DFT (PBEsol) gives D022 VPt₃ (I4/mmm, tetragonal) (↑↓↑↓ spin stacking of (001) planes) a net moment of 0.0 μB/atom. When VPt3 (I4/mmm) is measured, the saturation moment per atom is 0.025 μB (4.2 K, high-field magnetization to 150 kOe).